{"compound": "cubic perovskite CsCdF3", "system": "(001)-plane biaxial strain: -2%", "method": "r²SCAN", "energy difference ΔE with respect to the unstrained lattice [meV atom⁻¹]": 7.113, "average in-plane stress (tensile positive) [GPa]": -2.922}
{"compound": "AuAg9InSn", "space_group": "P4mm, no. 99", "system": "uniaxial [001] strain of +2%", "method": "GGA-PBE", "V/N [A^3/atom]": 19.0}
{"compound": "Ti4GeCSn2", "space_group": "Pm, no. 6", "method": "GGA-PBEsol", "lowest optical-branch frequency at the BZ center (negative for an imaginary mode) [1/cm]": 65.61}
{"compound": "BaSrLaRuO6", "space_group": "R3, no. 146", "system": "(0001)-plane biaxial strain: -3%", "method": "HSE06@PBE", "calculated energy band gap [eV]": 2.31}
{"compound": "TiNbCo4", "space_group": "R-3m, no. 166", "method": "r²SCAN", "V/N [A^3/atom]": 12.1}
{"compound": "Ru2NF2Cl", "space_group": "Pmmm, no. 47", "method": "GGA-PBE", "DOS within ~0.2 eV of E_F [states/eV per atom]": 0.478}
{"compound": "β-Si3N4", "system": "uniaxial [0001] strain of +2.25%", "method": "WC", "V/N [A^3/atom]": 10.7, "experiment": "unstrained Si3N4 (P63/m): volume 10.40 Å³/atom (295 K, diffraction)"}
{"compound": "CoAgAl2", "space_group": "P4/mmm, no. 123", "method": "GGA-PBE", "net spin moment [μ_B/atom]": 0.14}
{"compound": "9R-BaMnO3", "method": "GGA-PBEsol", "remark": "not the ground state", "enthalpy of formation [eV atom⁻¹]": -2.36}
{"compound": "Zr2NiZnGe2", "space_group": "Immm, no. 71", "system": "(010)-plane biaxial strain: -1.6%", "method": "GGA-PBEsol", "longest Ni bond length in the first coordination shell [Å]": 2.972, "out-of-plane strain ε_⊥ for the (010) orientation [%]": 1.272}
{"compound": "rock-salt FeO", "system": "(001)-plane biaxial strain: -0.5%", "method": "PW91", "DOS within ~0.2 eV of E_F [states/eV per atom]": 0.613, "avg. Fermi velocity v_F [10⁵ m/s]": 3.266, "spin polarisation near the Fermi level [%]": -99.84, "largest on-site spin moment [μB]": 3.639, "experiment": "FeO (Fm-3m): ordered moment 4.03 μB (for Fe, for the composition Fe₀.₉₉O, at 8 K, by neutron diffraction, on a powder)"}
{"compound": "Ag2TaNbO6", "space_group": "C2", "method": "GGA-PBEsol", "remark": "doubtful: the cells may differ in a second way, such as a distortion that only some of them made, so their differences needn't come from the stated change", "hole conductivity effective mass (directional harmonic mean) [m₀]": 1.510}
{"compound": "SnGe2SiO8", "space_group": "P3, no. 143", "system": "at 15 GPa", "method": "GGA-PBEsol", "hole conductivity effective mass (directional harmonic mean) [m₀]": 1.391}
{"compound": "In3Al3P2Sb4", "space_group": "P3m1, no. 156", "system": "at 1 GPa", "method": "r²SCAN", "ΔV/V [%]": -1.724}
{"compound": "Ag2ClBr", "space_group": "R-3m", "system": "+1.5% biaxial strain in the (0001) plane", "method": "PET-OMat-S (machine-learned potential)", "energy difference ΔE with respect to the unstrained lattice [meV atom⁻¹]": 1.342, "average in-plane stress (tensile positive) [GPa]": 0.613}
{"compound": "Ga4TeSe2S", "space_group": "R3m, no. 160", "method": "DFT-LDA", "elastic tensor component C13 [GPa]": 15.56, "elastic tensor component C33 [GPa]": 38.78, "elastic tensor component C44 [GPa]": 11.06, "Poisson's ratio ν_H in the Hill approximation": 0.259}
{"compound": "Ga2AlAs3", "space_group": "P3m1", "system": "on the lattice of In2AlAs3", "method": "HSE06+D3(BJ)", "calculated energy band gap [eV]": 0.28}
{"compound": "PtNi3Ge4", "space_group": "Pm", "system": "+1.5% biaxial strain in the (001) plane", "method": "GGA-PBE", "V/N [A^3/atom]": 14.7}
{"compound": "Ag3BrI2", "space_group": "P-3m1", "method": "GGA-PBE", "elastic tensor component C33 [GPa]": 46.77, "elastic tensor component C44 [GPa]": 9.88, "Poisson's ratio ν_H in the Hill approximation": 0.378, "longitudinal sound speed in the polycrystalline material [km/s]": 2.729, "v_t (polycrystal) [km/s]": 1.209, "Debye temperature derived from elastic moduli [K]": 134.0}
{"compound": "ZrGeTi2O8", "space_group": "P3, no. 143", "system": "at 8 GPa", "method": "r²SCAN", "V/N [A^3/atom]": 17.7}
{"compound": "Se", "space_group": "P3121", "system": "+1.5% biaxial strain in the (0001) plane", "method": "PBE+D3(BJ)", "lowest optical-branch frequency at the BZ center (negative for an imaginary mode) [1/cm]": 123.7}
{"compound": "Cs3NbAl2Si3", "space_group": "P-62m", "method": "GGA-PBE", "V/N [A^3/atom]": 34.2}
{"compound": "Ba2BiTaO6", "space_group": "P4/mmm", "method": "PW91", "DOS within ~0.2 eV of E_F [states/eV per atom]": 0.090}
{"compound": "ZnGeP2", "space_group": "I-42d", "system": "on the lattice of CdGeP2", "method": "GGA-PBE", "hole conductivity effective mass (directional harmonic mean) [m₀]": 0.122, "experiment": "unstrained ZnGeP2 (I-42d): hole mass 0.5 m_e (260 to 430 K, transport)"}